DFT results

We ran GGA-PBEsol on TaV₂MoS₆ (tantalum vanadium molybdenum sulfide) [R3] (remark: not the ground state) and found that its DOS within ~0.2 eV of EF is 0.628 states/eV per atom, its electron spin polarization in an energy window around EF is 47.38 % and its maximum local spin moment is 1.364 μ_B.

We ran PBE+U on Eu2Mn12Co5 [R-3m] and found that its maximum local spin moment is 6.660 μ_B.

When MoTaSe₂Te₂ [P6̄m2] is calculated with optB88-vdW, the atomic volume is 24.9 Å³ per atom.

We ran r²SCAN+rVV10 on Zr₄Cr₃N₇ (zirconium chromium nitride) [C2/m] (-3% uniaxial strain parallel to [100]) and found that its magnetic moment per atom is 0.56 μB/atom.

When Si2CO6 [C222] is calculated with GGA-PBEsol, the lowest optical phonon frequency at Γ (imaginary shown as negative) is -145.5 cm-1 and the orientationally averaged electronic relative permittivity εr,∞ is 2.588.

We ran rev-vdW-DF2 on GeBi3SbS7 [P3m1] and found that its harmonic mean of the directional hole effective masses is 0.409 m_0.

When CdZnSeTe [P3m1] ((112̄0) in-plane biaxial strain of +2%) is calculated with GGA-PBEsol, the strain perpendicular to the (112̄0) plane is -1.841 %.

In experiments on AlH3 (R-3c), the optical gap is 3.72 eV (powder, UV-vis diffuse reflectance absorption edge). When α-alane (AlH₃) is calculated with PW91, the calculated E_gap is 2.15 eV.